Calculated properties

formula & symmetry & case & theory & remark & result & experiment \\
\hline
cubic Ti$_6$Sn$_2$O(111) surface & Fm-3m, cubic & d$_{slab}$ = 14.3 Å & DFT-PBEsol & - & work function 4.33 eV & - \\
monoclinic SrPbHf$_2$O$_6$ & Cm, monoclinic & - & DFT-PBEsol & - & hole mass (harmonic mean over directions) 1.640 m_e; energy of mixing from PbHfO3 and SrHfO3 in the Ima2 structure 3.861 meV/atom & - \\
tetragonal MnPd$_9$Au$_2$ & P4/mmm, tetragonal & - & DFT (r2SCAN) & - & lattice constant a 3.938 Å; lattice constant c 11.85 Å & - \\
monoclinic Sr$_2$Bi$_2$O$_2$S$_3$(010) surface & C2/m, monoclinic & d$_{slab}$ = 5.9 Å & hybrid DFT (HSE06) & - & calculated smallest direct gap 0.504 eV & - \\
Na3H2I & - & (100) film, about 9 Å thick (on the ordered crystal's own axes) & DFT-PBEsol & - & electron affinity 1.15 eV & - \\
tetragonal Zr$_2$GaSb$_3$ & P-4m2, tetragonal & neutral antisite Zr on the Sb sublattice (ZrSb) (9-fold site), 24-atom supercell, elemental reference states & SCAN+rVV10 & doubtful: it includes the strain energy of another functional's geometry & formation energy 2.58 eV & - \\
monoclinic rubidium hydrogen sulfide(010) surface & P2$_1$/m, monoclinic & d$_{slab}$ = 5.0 Å & PBEsol+D3(BJ) & - & electron affinity 1.27 eV & - \\
TaB & Cmcm & (100) surface, 8.2 Å film & DFT (r2SCAN) & - & density of states within about 0.2 eV of the Fermi level 0.560 states/eV per atom & - \\
K2Li2RhO4 & C2/m & Se substituting for O (3-fold site), 1 in 16 & DFT (r2SCAN) & - & net spin moment of the cell 4 μB; largest spin moment on one atom 0.603 μB & - \\
monoclinic Mn$_2$PdN & C2/m, monoclinic & O substituting for N (ON), 1 in every 8 substituted & hybrid DFT (HSE06) & - & net spin moment of the cell 0.957 μB; largest spin moment on one atom 3.834 μB & - \\
LiO & Pnma & - & r²SCAN+rVV10 & - & volume 8.0 Å³/atom & LiO (P63/mmc): volume 8.47 Å³/atom (diffraction) \\
GaAlAsSb & Cm & (010) surface, 13.3 Å film & DFT (r2SCAN) & - & mean distance to the nearest neighbour 2.613 Å; distance between the film's outermost nuclei 11.48 Å; shortest distance between two atoms 2.495 Å & - \\